Calculated properties

| Formula | Space group | Case | Functional | Remark | Result | expt. |
|---|---|---|---|---|---|---|
| ordered W₀.₅Mo₀.₅ | Cmme | +3% equibiaxial strain in (100) | r2SCAN | - | D(E) averaged from about 0.2 eV below to about 0.2 eV above EF 0.497 states/eV per atom; mean carrier speed at the Fermi energy 7.267 10⁵ m/s; average in-plane normal stress (+ tensile, − compressive) 15.59 GPa | - |
| MoZr₄N₅ | R3̄m | - | r2SCAN | doubtful | D(E) averaged from about 0.2 eV below to about 0.2 eV above EF 0.455 states/eV per atom | - |
| Hf2ZrTiN4 | Cmmm | at 2 GPa | PBEsol | - | D(E) averaged from about 0.2 eV below to about 0.2 eV above EF 0.347 states/eV per atom | - |
| L12 Cu₃Pd | - | (111) plane strained biaxially by +2%, remaining dimensions unchanged | LDA (VWN) | - | D(E) averaged from about 0.2 eV below to about 0.2 eV above EF 0.374 states/eV per atom; mean carrier speed at the Fermi energy 6.295 10⁵ m/s | - |
| Cr₂NbHf₂N₅ | R3m | (0001) plane strained biaxially by -3%, remaining dimensions unchanged | LDA | doubtful | D(E) averaged from about 0.2 eV below to about 0.2 eV above EF 0.538 states/eV per atom; maximum local spin moment 1.580 μB; ΔE vs. the undeformed cell 41.66 meV/atom | - |
| AlB2-type NbB2 | P6/mmm | +1% uniaxial strain along [1-100] | r2SCAN | - | D(E) averaged from about 0.2 eV below to about 0.2 eV above EF 0.324 states/eV per atom; mean carrier speed at the Fermi energy 8.491 10⁵ m/s; ΔE vs. the undeformed cell 1.614 meV/atom; uniaxial stress (tension positive) 5.281 GPa | - |
| NbMnS₄ | P6̄m2 | - | PBE+D3(BJ) | not the ground state | D(E) averaged from about 0.2 eV below to about 0.2 eV above EF 0.704 states/eV per atom; spin polarisation in the vicinity of the Fermi level 29.95 %; maximum local spin moment 1.272 μB | - |
| rocksalt TiN | - | -3% strain applied along the [001] axis | PBEsol | - | D(E) averaged from about 0.2 eV below to about 0.2 eV above EF 0.395 states/eV per atom; mean carrier speed at the Fermi energy 7.402 10⁵ m/s; ΔE vs. the undeformed cell 17.26 meV/atom; uniaxial stress (tension positive) -21.38 GPa | - |
| Au | Im3̄m | - | PBEsol | - | D(E) averaged from about 0.2 eV below to about 0.2 eV above EF 0.281 states/eV per atom; mean carrier speed at the Fermi energy 14.06 10⁵ m/s | - |
| TcN | P6₃/mmc | - | PW91 | - | D(E) averaged from about 0.2 eV below to about 0.2 eV above EF 0.656 states/eV per atom; mean carrier speed at the Fermi energy 5.384 10⁵ m/s | - |
| Lu2AlAs3 | P-6m2 | - | PBE | - | D(E) averaged from about 0.2 eV below to about 0.2 eV above EF 0.180 states/eV per atom | - |
| awaruite (Ni₃Fe) | - | +0.5% strain applied along the [111] axis | PBEsol | - | D(E) averaged from about 0.2 eV below to about 0.2 eV above EF 0.710 states/eV per atom; mean carrier speed at the Fermi energy 3.371 10⁵ m/s; spin polarisation in the vicinity of the Fermi level -58.81 %; maximum local spin moment 2.866 μB; ΔE vs. the undeformed cell 0.266 meV/atom; uniaxial stress (tension positive) 1.846 GPa | unstrained Fe0.25Ni0.75 (Pm-3m): ordered moment = 3.1 μB (single crystal, for Fe, 300 K, atomically ordered, neutron scattering) |
| CuAg₂Co | P6̄m2 | +1% equibiaxial strain in (0001) | WC | - | D(E) averaged from about 0.2 eV below to about 0.2 eV above EF 0.798 states/eV per atom; mean carrier speed at the Fermi energy 4.038 10⁵ m/s; spin polarisation in the vicinity of the Fermi level -61.34 %; maximum local spin moment 1.905 μB | - |
| ordered CuTe₀.₅Se₀.₅ | P6̄m2 | -3% equibiaxial strain in (0001) | PBE | - | D(E) averaged from about 0.2 eV below to about 0.2 eV above EF 0.592 states/eV per atom; ΔE vs. the undeformed cell 9.426 meV/atom; average in-plane normal stress (+ tensile, − compressive) -2.252 GPa | - |
| PdPtS2 | P-3m1 | - | PBE | - | D(E) averaged from about 0.2 eV below to about 0.2 eV above EF 0.426 states/eV per atom; mean carrier speed at the Fermi energy 3.912 10⁵ m/s | - |
| AlZnRe₂Mo₂ | Cm | +3.6% equibiaxial strain in (100) | PBE | - | D(E) averaged from about 0.2 eV below to about 0.2 eV above EF 0.626 states/eV per atom; ΔE vs. the undeformed cell 35.45 meV/atom; average in-plane normal stress (+ tensile, − compressive) 10.13 GPa | - |
| Ga₂S₂Se | P3̄m1 | - | r2SCAN | - | D(E) averaged from about 0.2 eV below to about 0.2 eV above EF 0.326 states/eV per atom | - |
| Cd3BiNAs2 | P-6m2 | at 6 GPa | PBE | - | D(E) averaged from about 0.2 eV below to about 0.2 eV above EF 0.243 states/eV per atom | - |
| Mo₂CuCo | P4/mmm | - | PBEsol | - | D(E) averaged from about 0.2 eV below to about 0.2 eV above EF 1.000 states/eV per atom; mean carrier speed at the Fermi energy 3.499 10⁵ m/s; intraband plasma frequency ωp (E ∥ c) 4.337 eV; (ρλ)_avg over directions 6.399 10⁻¹⁶ Ω m²; ρλ figure of merit for basal-plane transport 5.277 10⁻¹⁶ Ω m²; c-axis resistivity scaling figure of merit (ρ0λ) 11.13 10⁻¹⁶ Ω m² | - |
| PtNi | P6̄m2 | uniaxial [0001] strain of +3.6%, laterally clamped | vdW-DF-C09 | - | D(E) averaged from about 0.2 eV below to about 0.2 eV above EF 1.870 states/eV per atom; mean carrier speed at the Fermi energy 2.415 10⁵ m/s; spin polarisation in the vicinity of the Fermi level -76.75 %; maximum local spin moment 0.811 μB; uniaxial stress (tension positive) 11.40 GPa | unstrained Ni0.5Pt0.5 (alloy, Fm-3m): ordered moment = 0.28 μB (for Ni, magnetic diffuse neutron scattering) |
| L12-ordered PtFe₃ | - | - | r2SCAN | - | D(E) averaged from about 0.2 eV below to about 0.2 eV above EF 0.947 states/eV per atom; mean carrier speed at the Fermi energy 3.059 10⁵ m/s; spin polarisation in the vicinity of the Fermi level -79.92 %; maximum local spin moment 3.073 μB | ordered moment = 2.7 μB (for Fe) |
| IrCo2Al | P4/mmm | - | PBE | - | D(E) averaged from about 0.2 eV below to about 0.2 eV above EF 0.934 states/eV per atom; mean carrier speed at the Fermi energy 2.821 10⁵ m/s; spin polarisation in the vicinity of the Fermi level 1.71 %; arithmetic mean of the Voigt and Reuss shear moduli 89.86 GPa; polycrystalline Young's modulus (Hill) 234.4 GPa; elastic stiffness c11 293.0 GPa | - |
| Re₃B | Cmcm | - | PBE | - | D(E) averaged from about 0.2 eV below to about 0.2 eV above EF 0.571 states/eV per atom | - |
| Ti3CoPd2Ge3 | Amm2 | - | r2SCAN | - | D(E) averaged from about 0.2 eV below to about 0.2 eV above EF 0.695 states/eV per atom | - |
| CuTa | C2/m | +2% equibiaxial strain in (010) | optB88-vdW | - | D(E) averaged from about 0.2 eV below to about 0.2 eV above EF 0.688 states/eV per atom; ΔE vs. the undeformed cell 6.843 meV/atom; average in-plane normal stress (+ tensile, − compressive) 3.584 GPa | - |
| WSiC₂ | P6₃mc | uniaxial [112̄0] strain of +3%, laterally clamped | PBE | - | D(E) averaged from about 0.2 eV below to about 0.2 eV above EF 0.344 states/eV per atom; ΔE vs. the undeformed cell 11.79 meV/atom; uniaxial stress (tension positive) 11.18 GPa | - |
| Pb2ZrTaO6 | P4/mmm | at 4 GPa | PBEsol | - | D(E) averaged from about 0.2 eV below to about 0.2 eV above EF 0.426 states/eV per atom | - |
| TaMo | Cmmm | on the lattice of WMo | PBEsol | - | D(E) averaged from about 0.2 eV below to about 0.2 eV above EF 0.601 states/eV per atom; mean carrier speed at the Fermi energy 7.644 10⁵ m/s | - |
| CdVTi | I4mm | - | PBE | - | D(E) averaged from about 0.2 eV below to about 0.2 eV above EF 1.017 states/eV per atom; mean carrier speed at the Fermi energy 2.500 10⁵ m/s | - |
| GaAuO₂ | P3m1 | - | PBE+D3(BJ) | doubtful | D(E) averaged from about 0.2 eV below to about 0.2 eV above EF 0.294 states/eV per atom | - |
| MoTaS₂Te₂ | P3m1 | +2.4% equibiaxial strain in (0001) | RPBE | - | D(E) averaged from about 0.2 eV below to about 0.2 eV above EF 0.541 states/eV per atom | - |
| CsCl-type ZnEr | - | +1% strain applied along the [110] axis | PBE | - | D(E) averaged from about 0.2 eV below to about 0.2 eV above EF 7.986 states/eV per atom; mean carrier speed at the Fermi energy 0.468 10⁵ m/s; spin polarisation in the vicinity of the Fermi level -92.23 %; maximum local spin moment 2.403 μB | - |